DFT results

Calculations on rhombohedral GaBAs2 (#160) (-1.5% (0001) biaxial strain) with revPBE yield an energy relative to the unstrained cell of 5.005 meV/atom and a mean in-plane stress, positive in tension of -2.821 GPa.
With r²SCAN+D4, we obtain for Ca3La (Pm-3m) an energy of mixing from Ca and La in the Fm-3m structure of 130.8 meV/atom.
Calculations on bulk Janus 2H-MoSSe (+2% (0001) biaxial strain) with HSE06@PBE yield a computed smallest direct gap of 1.800 eV.
Calculations on KTaO3 (Pm-3m) (+2% biaxial strain in the (001) plane, other dimensions held) with PW91 yield an energy relative to the unstrained cell of 14.57 meV/atom and a mean in-plane stress, positive in tension of 8.746 GPa.
Calculations on AuIn2Sn (P-6m2) with GGA-PBEsol yield a volume of 23.7 Å³/atom.
With HSE06@PBE, we obtain for wurtzite BeO a computed band gap of 9.51 eV. When BeO (P63mc) is measured, the band gap is 10.6 eV (wurtzite).
Calculations on rock-salt TiC (Fm-3m) with optB88-vdW yield an energy of formation of -0.98 eV/atom. When TiC (Fm-3m) is measured, the formation enthalpy is -186 kJ/mol (give or take 0.093, at 298 K).
With GGA-PBEsol, we obtain for HgZnSeTe (Pmm2) a lattice constant a of 4.274 Å, a lattice constant b of 4.327 Å, a lattice constant c of 6.115 Å, a density of 6.940 g/cm³ and a mean distance to the nearest neighbour of 2.569 Å.
With LAK, we obtain for AlBPSb (P3m1) (on the lattice of GaBPSb) a computed band gap of 1.20 eV.
Calculations on hcp Y (#194) (under 4.5 GPa) with r2SCAN meta-GGA yield a phonon-limited resistivity at 300 K of 68.4 μΩ cm. In experiments on Y (P63/mmc) at ambient pressure, the resistivity is 57 μΩ cm (298 K).
Calculations on CsCl-type RhIn (Pm-3m) with GGA-PBEsol yield a bulk modulus of 176 GPa.
With r2SCAN meta-GGA, we obtain for AuGa2 (Fm-3m) a phonon-limited resistivity at 300 K of 10.2 μΩ cm. As measured, it has a resistivity of 13 μΩ cm (295 K, quoted from Jan et al.).